{"formula": "La1 N6 Re1 Sr1 W1", "sg": "No. 146", "xc": "r²SCAN", "calculated bandgap [eV]": 1.01}
{"formula": "Bi10 Se3", "sg": "No. 166", "case": "(0001)-oriented surface", "xc": "r²SCAN+D4", "WF [eV]": 4.06}
{"formula": "Au8 Cu2 Pd5 Zr5", "sg": "No. 13", "case": "(010)-oriented surface", "xc": "r²SCAN", "remark": "on (010), nearest to Cu", "E_ads(dissociated H₂, adjacent fragments, r2SCAN) [eV]": -0.67}
{"formula": "C12 Fr1 N12 O11 Rb11 S1", "sg": "No. 1", "xc": "r²SCANh", "formation energy [eV atom⁻¹]": -1.02}
{"formula": "O5 Ta1 Ti1 Tl1", "sg": "No. 62", "xc": "r²SCAN", "formation energy [eV atom⁻¹]": -2.76}
{"formula": "Os1 Si2", "sg": "No. 12", "case": "(001)-oriented surface", "xc": "r²SCAN", "E_surf [J m⁻²]": 1.97}
{"formula": "Ce1 Fe4 Si4 Th3", "sg": "No. 99", "xc": "r²SCAN", "ρ_calc [g/cm3]": 8.48, "energy relative to competing phases [meV/atom]": 8, "cohesive energy (E_coh) [eV atom⁻¹]": 5.43, "DOS at EF [per eV per atom]": 0.35}
{"formula": "N8 Rb3 Si2 W2", "sg": "No. 115", "xc": "r²SCAN, harmonic", "frequency of the lowest-lying optic mode at the Brillouin-zone centre (r²SCAN, imaginary taken as negative) [1/cm]": 37, "r2SCAN maximum zone-center phonon frequency without the nonanalytic correction [1/cm]": 1192, "lowest r2SCAN vibrational frequency among modes that double the unit cell (negative for an imaginary mode) [1/cm]": 13, "r2SCAN most negative phonon frequency (0 if no imaginary modes) [1/cm]": 0, "maximum phonon frequency (r2SCAN) [1/cm]": 1196, "average phonon frequency ⟨ω⟩ calculated with r2SCAN [1/cm]": 386}
{"formula": "Nb1 Os1 Sb1", "sg": "No. 216", "xc": "the study of doping limits (r²SCAN, against HSE06's band edges)", "p-type doping limit relative to the valence band maximum [eV]": -0.26, "EC − EF at the n-type doping limit [eV]": -0.48}
{"formula": "Cr11 Se18", "sg": "No. 10", "xc": "r²SCAN", "ρ_calc [g/cm3]": 5.05, "energy relative to competing phases [meV/atom]": 66, "cohesive energy (E_coh) [eV atom⁻¹]": 3.62, "DOS at EF [per eV per atom]": 0.23}
{"formula": "Cu2CdSiS4", "sg": "I-42m", "xc": "r²SCAN", "V/N [Å³ per atom]": 19.1, "experiment": "Cu2CdSiS4 (Pmn21): volume = 19.24 Å³/atom (diffraction)"}
{"formula": "Ge1 Pt8", "sg": "No. 139", "case": "(301)-oriented surface", "xc": "r²SCAN", "E_surf [J m⁻²]": 1.50}
{"formula": "Nb2Ge", "sg": "Pnma", "xc": "r²SCAN", "net magnetic moment μ [Bohr magnetons per atom]": 0.00}
{"formula": "Pb1 Sr1 Te2", "sg": "No. 141", "case": "(100)-oriented surface", "xc": "r²SCAN+rVV10", "E_surf [J m⁻²]": 0.36}
{"formula": "Fe1 Se16 Ta1 W6", "sg": "No. 38", "xc": "r²SCAN+rVV10", "ρ_calc [g/cm3]": 8.65, "energy relative to competing phases [meV/atom]": 41, "cohesive energy (E_coh) [eV atom⁻¹]": 5.03, "DOS at EF [per eV per atom]": 0.05}
{"formula": "MoO3", "sg": "Fdd2", "xc": "r²SCAN", "ρ_calc [g/cm3]": 3.92, "energy relative to competing phases [meV/atom]": 76, "cohesive energy (E_coh) [eV atom⁻¹]": 5.53, "experiment": "MoO3 (Pnma): density = 4.7 g/cm³ (given as relative density); MoO3 (orthorhombic, Pnma): cohesive energy = 2136 kJ/mol (atomization energy at 0 K)"}
{"formula": "Ac4 Al1 La1 Mg2 N10 Si2", "sg": "No. 11", "xc": "r²SCAN+rVV10", "V/N [Å³ per atom]": 14.5}
{"formula": "W4CoIr3", "sg": "Pmm2", "xc": "r²SCAN", "K0 [GPa]": 322}
{"formula": "C4 Sc4 Ta1", "sg": "No. 166", "xc": "r²SCAN", "ρ_calc [g/cm3]": 5.31, "energy relative to competing phases [meV/atom]": 38, "cohesive energy (E_coh) [eV atom⁻¹]": 6.73, "DOS at EF [per eV per atom]": 0.31}
{"formula": "CsGaO2", "sg": "I-42d", "xc": "r²SCAN+rVV10, for its lowest face", "surface formation energy per unit area [J m⁻²]": 0.91, "ionisation potential (IP) of the facet [eV]": 3.40}
{"formula": "Ba3 Nb1 O13 Sc4 Sr2", "sg": "No. 123", "xc": "r²SCAN", "ρ_calc [g/cm3]": 5.29, "energy relative to competing phases [meV/atom]": 47, "cohesive energy (E_coh) [eV atom⁻¹]": 6.38, "DOS at EF [per eV per atom]": 0.06}
{"formula": "Co1 Ni3 Pt2", "sg": "No. 13", "xc": "r²SCAN", "modulus of rigidity [GPa]": 92, "Young's modulus [GPa]": 242}
{"formula": "Be17 Mg2", "sg": "No. 166", "case": "(101̄1)-oriented surface", "xc": "r²SCAN", "E_surf [J m⁻²]": 1.70}
{"formula": "S4 Sb4 Se4 Si1", "sg": "No. 216", "xc": "r²SCAN+U", "modulus of rigidity [GPa]": 7, "Young's modulus [GPa]": 21}
{"formula": "ScCo2P2", "sg": "I4/mmm", "case": "(103) surface", "xc": "r²SCAN", "E_surf [J m⁻²]": 1.44}
{"formula": "Cu7 Hf4 Si8 Zn1", "sg": "No. 111", "xc": "r²SCAN", "modulus of rigidity [GPa]": 52, "Young's modulus [GPa]": 141}
{"formula": "Al1 O4 W1", "sg": "No. 14", "case": "(102)-oriented surface", "xc": "r²SCAN+U", "E_surf [J m⁻²]": 1.33}
{"formula": "Ba2 Bi1 Na1 Te1", "sg": "No. 129", "xc": "r²SCAN+rVV10", "modulus of rigidity [GPa]": 17, "Young's modulus [GPa]": 43}
{"formula": "ordered K₀.₅Li₀.₅Ba₀.₅Ca₀.₅H₃", "sg": "No. 216", "case": "(111)-oriented surface", "xc": "r²SCAN", "E_surf [J m⁻²]": 0.38}
{"formula": "Fe1 Ga2 Ni15 Sb2", "sg": "No. 166", "case": "(0001)-oriented surface", "xc": "r²SCAN", "E_surf [J m⁻²]": 1.49}
{"formula": "Sc2Zr6C7", "sg": "Fm-3m", "xc": "r²SCAN", "modulus of rigidity [GPa]": 129, "Young's modulus [GPa]": 317}
{"formula": "Bi2 Ca1 O4", "sg": "No. 135", "xc": "HSE", "calculated lowest direct bandgap [eV]": 3.76}